Task: estimate the DFT-r2SCAN result for W2Ni2BeSi in Cmcm, no. 63.
Answer: compression modulus 281 GPa

Task: estimate the DFT-r2SCAN result for PdCdH in P4/mmm, no. 123.
Answer: compression modulus 109 GPa

Q: What does DFT-PBE give for Ti2Mo2AlC3 MAX phase?
A: The compression modulus is 225 GPa.

Task: estimate the DFT-r2SCAN result for GdCr3Ge2 in P6/mmm.
Answer: compression modulus 87 GPa

Task: estimate the r²SCAN+rVV10 result for KTl3(CO3)Cl2 in Pm, no. 6.
Answer: compression modulus 26 GPa

Task: estimate the DFT-r2SCAN result for L12 ScAl3.
Answer: compression modulus 94 GPa
In the lab, it shows a bulk modulus of 99 GPa (L1_2, 298 K).

Task: estimate the DFT-r2SCAN result for HfW3O8 in P3m1, no. 156.
Answer: compression modulus 216 GPa

Task: estimate the DFT-PBE result for VCr2ReB4 in Imm2, no. 44.
Answer: compression modulus 311 GPa

Task: estimate the DFT-r2SCAN result for YMgSn in P63/mmc, no. 194.
Answer: compression modulus 58 GPa

Task: estimate the DFT-r2SCAN result for TaIr7 in Fm-3m, no. 225.
Answer: compression modulus 360 GPa

Q: What does r²SCAN+rVV10 give for KAlSiO4 in R-3m?
A: The compression modulus is 74 GPa.
In experiments on KAlSiO4 (P63), the bulk modulus is 58.6 GPa (powder, synchrotron X-ray diffraction to 6.1 GPa at room temperature).

Task: estimate the DFT-r2SCAN result for TiTaIr6B in P4/nmm, no. 129.
Answer: compression modulus 320 GPa

Q: What does r²SCAN+rVV10 give for NaO3 in Pmmn, no. 59?
A: The compression modulus is 29 GPa.

Task: estimate the DFT-r2SCAN result for MnCo4Ga2Al in P4/mmm, no. 123.
Answer: compression modulus 175 GPa

Task: estimate the DFT-r2SCAN result for double perovskite Sr2InTaO6.
Answer: compression modulus 161 GPa

Q: What does DFT-r2SCAN give for Mn4Pt in C2/m, no. 12?
A: The compression modulus is 108 GPa.

Task: estimate the DFT-r2SCAN result for Re2OsC in P-3m1, no. 164.
Answer: compression modulus 422 GPa

Task: estimate the DFT-r2SCAN result for Li2GeTeO6 in C2, no. 5.
Answer: compression modulus 99 GPa

Task: estimate the DFT-r2SCAN result for Os2Rh2Ir in R-3m, no. 166.
Answer: compression modulus 352 GPa

Q: What does r²SCAN+rVV10 give for PbCuO2 in P4/nmm, no. 129?
A: The compression modulus is 65 GPa.

Q: What does DFT-PBE give for Cr2RuO6 in P42/mnm?
A: The compression modulus is 223 GPa.

Q: What does DFT-PBE give for TbCuZn in Imm2, no. 44?
A: The compression modulus is 73 GPa.

Q: What does DFT-PBE give for LiC2 in P6/mmm, no. 191?
A: The compression modulus is 201 GPa.

Q: What does r²SCAN+rVV10 give for MgSn(BO3)2 in R-3, no. 148?
A: The compression modulus is 159 GPa.